Simulation summary

At the SevenNet-l3i5 (machine-learned potential) level, Ti2ZrNbSi8 (Cm) shows a K_0 of 152 GPa.

At the r2SCAN+SOC level, the (11-20) InBP2 surface (#160) (thickness t = 9.1 Å) (remark: doubtful: it includes the strain energy of another functional's geometry) shows a surface energy of 0.15 J m-2.

At the LDA level, the (010) InGaSb2 surface (#8) (thickness t = 8.6 Å) (remark: doubtful: it includes the strain energy of another functional's geometry) shows a surface energy of 0.51 J m-2.

At the r²SCAN level, double perovskite Ba2MnMoO6 shows a maximum spin magnetic moment on a single atom of 4.456 Bohr magnetons. In the lab, it shows an ordered moment of 3.87 μB (for Mn, 1.5 K, neutron powder diffraction).

At the GGA-PBE level, N_O in OsO3 (#221) (1 of 24 replaced) shows a mean density of states in a window of roughly ±0.4 eV centred on E_F of 0.363 states/eV per atom.

According to LDA, Cl_O (site 1 of 6) in Ba3Sr3P4O16 (#12) (1 of 16 replaced) (remark: doubtful: it includes the strain energy of another functional's geometry) has an energy of substitution of 5.40 eV.

At the revTPSS level, the (001) surface of rutile SnO2 (P42/mnm) (4.8 Å film) shows an electron affinity of 5.55 eV. In the lab, SnO2 (P42/mnm) shows an electron affinity of 4.3 eV.

At the GGA-PBEsol level, the (100) surface of cotunnite (PbCl2) (Pnma) (7.5 Å film) shows an average nearest-neighbour interatomic distance of 2.735 Å, a film thickness t from the outermost nuclear positions of 6.805 Å and a minimum interatomic distance of 2.630 Å.